Calculated properties

## Al3InPd2 in Fmm2, ε_biax = +2% in the (100) plane
PBEsol results
average volume per atom: 17 Å³ per atom

## Pb2HfTiO6 in Fm-3m, -1.2% uniaxial strain along [110]
r2SCAN results
average volume per atom: 13 Å³ per atom

## Ge3SiO8 in R-3, -1.2% biaxial strain in the (0001) plane
r2SCAN+D3(BJ) results
computed min. direct gap: 2.431 eV

## Pb2HfSnO6 in Pmm2, +1% biaxial strain in the (010) plane
r2SCAN results
strain energy: 2.047 meV per atom
mean in-plane stress σ∥ (positive = tensile): 2.569 GPa

## 1T-NiTe2 in P-3m1, -1% biaxial strain in the (0001) plane
LDA results
Fermi-surface average of vF: 6.427 10⁵ m/s
strain energy: 1.954 meV per atom
mean in-plane stress σ∥ (positive = tensile): -1.479 GPa

## GaIn2Sc5N8 in Cm, uniaxial strain ∥ [100]: +0.75%
PBEsol results
computed band gap: 1.0 eV

## TiS2 in P-3m1, on the lattice of HfS2
r2SCAN results
computed band gap: 0.4 eV
experiment: TiS2 (P-3m1): band gap = 0.3 eV (give or take 0.1, an indirect gap, at an unstated temperature, by angle-resolved photoemission, on a nearly stoichiometric sample)

## V2Se3Te, sheet, biaxial in-plane strain ε = +1.2%
PBEsol results
largest local spin magnetic moment μ_spin: 0.914 Bohr magnetons
strain energy: 2.453 meV per atom
average in-plane stress (tensile positive): 1.139 N/m

## CrB-type ZrCu
EAM (force field) results
remark: doubtful: it relaxed to a cell whose proportions differ from the given one's by over 8%
average volume per atom: 18 Å³ per atom

## SnO in Cmc21
PBE+D3(BJ) results
lattice constant a: 4.585 Å
lattice parameter b: 5.146 Å
c-axis lattice parameter: 11.87 Å
density: 6.388 g/cm3
mean NN distance: 2.168 Å
shortest interatomic distance involving Sn: 2.167 Å
experiment: a = 5, b = 5.72, c = 11.12 Å (diffraction, on the paper's own axes); SnO (cubic or tetragonal): density = 6.446 g/cm³

## Zn2SSe in P3m1
RPBE results
computed band gap: 1.5 eV

## In2O3 in P-4m2
HSEsol results
computed band gap: 0.0 eV
experiment: In2O3 (Ia-3): optical gap = 3.75 eV (undoped)